DFT results

## TiCu2Sn (space group I4/mmm), on the lattice of TiPd2Sn
HSE results
calculated band gap: 0.00 eV

## In₂Ga₃AlAs₆ (space group P4̄m2, no. 115)
LAK results
calculated band gap: 1.10 eV

## ThCr2Si2-type LaCo₂P₂ (space group I4/mmm, no. 139), under an applied pressure of 4 GPa
HSE results
calculated band gap: 0.00 eV
observed: LaCo2P2 (I4/mmm) at ambient pressure: band gap 0 eV (a metal, no gap)

## Mn (space group R3̄m, no. 166), (0001) biaxial strain, ε = -1%
MS-B86bl results
calculated band gap: 0.00 eV
observed: unstrained Mn (phase not stated): band gap 0 eV (a metal, no gap)

## CaBiO₃ (space group R3, no. 146)
HSE results
calculated band gap: 3.08 eV

## Ta₃Cu₂ (space group I4/mmm, no. 139), constrained to the V₃Cu₂ lattice
HSE results
calculated band gap: 0.00 eV

## Al7P5Sb2 (space group R3m)
r²SCAN+D4 results
calculated band gap: 0.42 eV

## LiCu₆Ge (space group P6̄m2, no. 187)
HISS results
calculated band gap: 0.00 eV

## HfNiCuIn (space group F4̄3m, no. 216), (001) biaxial strain, ε = -2%
GGA-PBEsol results
calculated band gap: 0.00 eV

## Y2ZnIn (space group P4/mmm)
HISS results
calculated band gap: 0.00 eV

## CaNi4S4O4 (space group C2/m)
rev-vdW-DF2 results
calculated band gap: 0.00 eV

## ordered Mg₀.₂₅Cd₀.₇₅S (space group C2/m, no. 12)
LDA results
calculated band gap: 0.31 eV

## GeSn₄SeTe₄ (space group I4mm, no. 107)
HSE results
calculated band gap: 0.45 eV

## Ru7Pt (space group Fmm2)
LDA results
calculated band gap: 0.00 eV

## ordered Sn₀.₂₅Si₀.₇₅O₂ (space group C2/m, no. 12)
HSE results
calculated band gap: 5.51 eV

## NbRuMo2 (space group F-43m)
HSE results
calculated band gap: 0.00 eV

## Li2CaOTe (space group P4/mmm)
HSE12s results
calculated band gap: 2.89 eV

## YScInN3 (space group I4mm)
HSE results
calculated band gap: 1.74 eV

## HgSO4 (space group Pmn21)
DD-r²SCANH results
calculated band gap: 4.64 eV
observed: band gap 4.13 eV (298 K, UV-Vis-NIR transmittance)

## In₃PAsSb (space group Imm2, no. 44)
r²SCAN50 results
calculated band gap: 2.48 eV

## Mg3Ir2ZnSi2 (space group P3m1)
GGA-PBEsol results
calculated band gap: 0.00 eV

## Mg₂Mn₂S₃Te (space group Pm, no. 6)
HSE results
calculated band gap: 1.89 eV

## Li₈Po₃Te (space group Pm3̄m, no. 221)
DSH results
calculated band gap: 3.32 eV

## CsKRb2Mg4P4 (space group I4mm)
RS-DDH results
calculated band gap: 2.59 eV